Computed values

crystal & space group & case & method & result & experiment \\
\hline
Ni₃Zn₂O₈ & P6₃mc & N dopant on an O site (next to 3 Ni), 1/16 substitution & r2SCAN & cell parameter a 5.699 Å; unit-cell parameter c 9.015 Å; mean distance between the dopant and its 3 nearest neighbours 1.834 Å; ΔV/V (per-atom volumes) 0.221 % & - \\
Cd5HgS6 & Pm & - & r2SCAN & cell parameter a 7.214 Å; lattice parameter b 4.169 Å; unit-cell parameter c 10.20 Å & - \\
WMoS₄ & P6̄m2 & Nb dopant on a Mo site, doped at 1 in 4, biaxially strained by +3% in the (0001) plane & PBE+D3(BJ) & cell parameter a 3.245 Å; unit-cell parameter c 11.90 Å; mean distance between the dopant and its 6 nearest neighbours 2.447 Å; ΔV/V (per-atom volumes) -0.763 % & - \\
TiAl (titanium aluminide) & C2/m & Nb dopant on a Ti site, 1/18 substitution & r2SCAN & cell parameter a 10.07 Å; lattice parameter b 2.950 Å; unit-cell parameter c 4.764 Å; mean distance between the dopant and its 12 nearest neighbours 2.859 Å; ΔV/V (per-atom volumes) 0.268 % & - \\
CoAgCu₂ & P3m1 & - & r2SCAN & cell parameter a 2.633 Å; unit-cell parameter c 8.656 Å & - \\
NbC (niobium carbide) & P6₃/mmc & - & PBE & cell parameter a 3.712 Å; unit-cell parameter c 4.429 Å; theoretical density 6.593 g/cc; mean NN distance 2.143 Å; minimum atomic pair distance r_min 2.143 Å & NbC (rock-salt, Fm-3m): density 7.6 g/cm³ \\
orthorhombic palladium disulfide & Pbca & - & rVV10 & cell parameter a 5.588 Å; lattice parameter b 5.662 Å; unit-cell parameter c 7.527 Å & a = 5.46, b = 5.541, c = 7.531 Å (powder, on the paper's own axes) \\
W3MoO12 & Pmm2 & F substituting for O (site 5 of 5), 1 in 24 & PBE & cell parameter a 5.358 Å; lattice parameter b 10.70 Å; unit-cell parameter c 4.012 Å; ΔV/V (per-atom volumes) -0.089 % & - \\
Ge2BiSb3Te8 & P1 & - & PBE & cell parameter a 4.350 Å; lattice parameter b 7.495 Å; unit-cell parameter c 13.68 Å & - \\
PbCdTe2 & R-3m & - & PBEsol & cell parameter a 4.406 Å; unit-cell parameter c 21.47 Å & - \\
WSSe & P3m1 & P dopant on a Se site (site 1 of 4), 1/12 substitution & PBE+D3(BJ) & cell parameter a 3.217 Å; unit-cell parameter c 24.63 Å; mean distance between the dopant and its 3 nearest neighbours 2.428 Å; ΔV/V (per-atom volumes) -1.109 % & - \\
NbIrSi & Pnma & - & PBEsol & cell parameter a 6.391 Å; lattice parameter b 3.781 Å; unit-cell parameter c 7.265 Å; theoretical density 11.85 g/cc; mean NN distance 2.485 Å; minimum atomic pair distance r_min 2.395 Å & a = 6.413, b = 3.795, c = 7.277 Å (diffraction, on the paper's own axes) \\